LDA predicts that LaMnAl6 (space group P4/mmm) (no spin) has a volume of 18.3 Å³ per atom.

PBEsol predicts that La4AsP2Se (space group P2/m, monoclinic) has a volume of 27.3 Å³ per atom.

r2SCAN+D3(BJ) gives C7H5Br2NO2 (space group P-1, triclinic) a volume of 12.0 Å³ per atom. Experiment gives it a volume of 12.35 Å³/atom (293 K, diffraction).

HSE06 gives PbHfS3 (space group Pnma, orthorhombic) a volume of 22.8 Å³ per atom. In experiments on it, the volume is 23.40 Å³/atom (diffraction).

r2SCAN-L predicts that CaPt2ZnSn (space group P4/nmm, tetragonal) has a volume of 20.6 Å³ per atom.

r2SCAN gives Mg5CdS2Se4 (space group P1, triclinic) a volume of 25.4 Å³ per atom.

LDA predicts that KClF6 (space group R-3m, rhombohedral) has a volume of 13.6 Å³ per atom.

PET-OMat-S (machine-learned potential) predicts that Mo3InO9 (space group P6mm, hexagonal) (uniaxially strained by +2.4% along [0001]) has a volume of 15.1 Å³ per atom.